Simulation summary

CHGNet 0.3.0 (machine-learned potential) predicts that wurtzite ZnTe (space group P63mc) (-3% biaxial strain in the (11-20) plane) has a volume of 29.2 Å³ per atom. Experiment gives unstrained ZnTe (P63mc) a volume of 27.59 Å³/atom (diffraction).
LDA (VWN) predicts that In4SbSe3 (space group I4/mmm) (+1% biaxial strain in the (001) plane) has a density of states within about 0.2 eV of the Fermi level of 0.372 states/eV per atom.